{"compound": "BaZn2O3", "space_group": "Immm, No. 71", "method": "DFT-r2SCAN", "volume [Å³/atom]": 13.3}
{"compound": "InGa2AlN2As2", "space_group": "Cm, No. 8", "method": "DFT-PBEsol", "volume [Å³/atom]": 17.0}
{"compound": "L10 VIr", "space_group": "P4/mmm, No. 123", "system": "under +5.4% shear between [110] and [001]", "method": "optB88-vdW", "calculated band gap [eV]": 0.00}
{"compound": "PtNi3O6", "space_group": "R3, No. 146", "system": "+3% isotropic strain within the (0001) plane", "method": "DFT-r2SCAN", "strain normal to the (0001) plane [%]": -3.134}
{"compound": "D019 Fe3Sn", "space_group": "P63/mmc, No. 194", "experiment": "saturation moment per atom = 1.7 μB (single crystal, 2 K, SQUID magnetometry)", "method": "SCAN+rVV10", "net magnetic moment [μB/atom]": 1.96}
{"compound": "Ti2SnN", "space_group": "R3m, No. 160", "method": "DFT-HSE06", "volume [Å³/atom]": 14.1}
{"compound": "HfNbTi2C4", "space_group": "Pmm2, No. 25", "method": "SOGGA11", "formation energy [eV/atom]": -1.08}
{"compound": "ordered ZnS0.25Te0.75", "space_group": "P3m1, No. 156", "method": "PET-MAD-S 1.6 (machine-learned potential)", "shear modulus (Hill average) [GPa]": 25.97, "Young's modulus (Hill average) [GPa]": 66.77, "elastic constant C11 [GPa]": 87.30, "elastic constant C12 [GPa]": 36.24, "elastic constant C13 [GPa]": 28.98, "elastic constant C33 [GPa]": 104.6}
{"compound": "Ba3Lu2O6", "space_group": "I4/mmm, No. 139", "method": "PET-MAD-S 1.6 (machine-learned potential)", "elastic constant C44 [GPa]": 38.92, "Poisson's ratio (Hill average)": 0.306, "longitudinal speed of sound in a polycrystal [km/s]": 4.459, "transverse speed of sound in a polycrystal [km/s]": 2.356, "elastic Debye temperature [K]": 299.8}
{"compound": "Ti3TaGa2C2", "space_group": "P3m1, No. 156", "method": "DFT-PBEsol", "density of states within about 0.2 eV of the Fermi level [states/eV per atom]": 0.376, "shear modulus (Hill average) [GPa]": 120.4, "Young's modulus (Hill average) [GPa]": 291.0, "elastic constant C11 [GPa]": 334.9, "elastic constant C12 [GPa]": 80.61, "elastic constant C13 [GPa]": 95.34}
{"compound": "CaSnI4", "space_group": "C2/m", "method": "r2SCAN+rVV10", "volume [Å³/atom]": 40.6}
{"compound": "AgGaP2Se4S2", "space_group": "C2", "method": "HLE17", "mean electron effective mass [m_e]": 0.32}
{"compound": "Sr2CaBN3", "space_group": "P4/mmm, No. 123", "method": "DFT-PBEsol", "formation energy [eV/atom]": -1.06}
{"compound": "GeSSe", "space_group": "P21/m, No. 11", "method": "rev-vdW-DF2", "remark": "without LO-TO splitting", "highest zone-center phonon frequency [cm-1]": 329}
{"compound": "Bi4S3OCl4", "space_group": "P3m1, No. 156", "method": "rVV10", "volume [Å³/atom]": 27.3}
{"compound": "Pt3Pd5", "space_group": "R-3m, No. 166", "method": "DFT-PBEsol", "bulk modulus [GPa]": 237}
{"compound": "YTiN2", "space_group": "R-3m", "method": "DFT-PBEsol", "volume [Å³/atom]": 11.5}
{"compound": "HfTa2V3C6", "space_group": "P4/mmm, No. 123", "method": "DFT-r2SCAN", "volume [Å³/atom]": 10.4}
{"compound": "Y2HfO5", "space_group": "C2/c, No. 15", "method": "DFT-r2SCAN", "calculated smallest direct gap [eV]": 5.324}
{"compound": "CoRh3S8", "space_group": "R-3m, No. 166", "method": "rVV10", "density of states within about 0.4 eV of the Fermi level [states/eV per atom]": 0.942, "elastic constant C11 [GPa]": 106.5, "elastic constant C12 [GPa]": 68.14, "elastic constant C13 [GPa]": 23.92, "elastic constant C33 [GPa]": 80.04, "elastic constant C44 [GPa]": -9.61}
{"compound": "LiAgTe", "space_group": "F-43m, No. 216", "method": "AM05", "volume [Å³/atom]": 23.2}
{"compound": "CoPd3", "space_group": "P4/mmm, No. 123", "system": "+1% isotropic strain within the (001) plane", "experiment": "unstrained CoPd3 (phase not stated): saturation moment per atom = 0.85 μB (extrapolated to 0 K and infinite field, magnetic induction)", "method": "SOGGA", "net magnetic moment [μB/atom]": 0.74}
{"compound": "SrZnO2", "space_group": "P4/mmm, No. 123", "method": "SevenNet-l3i5 (machine-learned potential)", "bulk modulus [GPa]": 97}
{"compound": "CdHfO3", "space_group": "R-3, No. 148", "method": "AK13", "mean electronic relative permittivity": 3.984, "long-wavelength refractive index (mean over directions)": 1.996, "birefringence (extraordinary less ordinary index)": -0.093}